We ran DFT-PBEsol on NaBiS2 (sodium bismuth sulfide) (R-3m) (biaxially strained by +2.25% in the (0001) plane, cell otherwise fixed) and found that its energy relative to the unstrained structure is 7.882 meV per atom and its direction-averaged in-plane stress σip (positive for tension) is 2.444 GPa.

We ran PET-OMat-S+D3(BJ) (machine-learned potential) on Ag3SbSe3 (R3c) and found that its B0 is 29 GPa.

When HfSSe (P2/m) is calculated with PBE+D3(BJ) (remark: without LO-TO splitting), the top zone-centre optical mode is 310 1/cm.

We ran DFT-r2SCAN on YB6 (Pm-3m) and found that its average volume per atom is 9.8 Å³ per atom.

When InAuO (Cmme) (pressure: 3 GPa) is calculated with DFT-PBE, the electronic density of states near the Fermi level (within about 0.2 eV) is 0.084 states/eV per atom.

When TiPtSi (Pnma) (on the lattice of ZrPtSi) is calculated with DFT-PBE, the mean distance to the closest neighbouring atom is 2.569 Å and the average of the 15 shortest interatomic distances from the Ti site is 3.066 Å.

When SnSi3O8 (C2) (-3.6% equibiaxial strain in (001)) is calculated with DFT-PBEsol, the calculated minimum direct energy gap is 3.448 eV.

When InTe (Fm-3m) (-0.5% biaxial strain in the (001) plane) is calculated with DFT-r2SCAN, the average volume per atom is 30.1 Å³ per atom. In the lab, unstrained InTe (Fm-3m) shows a volume of 29.22 Å³/atom (diffraction).

When TiO2 (titania) (P42/nmc) is calculated with Buckingham (force field), the average volume per atom is 9.6 Å³ per atom. Measurements on TiO2 (P42/mnm) find a volume of 10.39 Å³/atom (300 K, diffraction).

When MnNbO2S2 (Pm) (pressure: 8 GPa) is calculated with DFT-PBEsol, the electronic density of states near the Fermi level (within about 0.2 eV) is 0.542 states/eV per atom, the electron spin polarization in an energy window around EF is -15.75 % and the maximum local spin moment is 2.560 Bohr magnetons.

When 33R-silicon carbide (+1% [1-100] uniaxial strain) is calculated with DFT-PBE, the c is 83.47 Å, the ρ_calc is 3.148 g/cc, the mean distance to the closest neighbouring atom is 1.898 Å, the minimum distance from C to its nearest neighbors is 1.897 Å, the distance from C to its farthest first-shell neighbor is 1.907 Å and the average transverse strain is -0.139 %. In the lab, unstrained SiC (33R, R3m) shows a = 3.073, c = 82.94 Å. In the lab, unstrained SiC (4H, P63mc) shows a density of 3.208 g/cm³ (288 K).

When rock salt lithium chloride (Fm-3m) is calculated with DFT-PBE, the ε(0) is 15.2. When LiCl (Fm-3m) is measured, the static permittivity is 12 (table mostly at 300 K).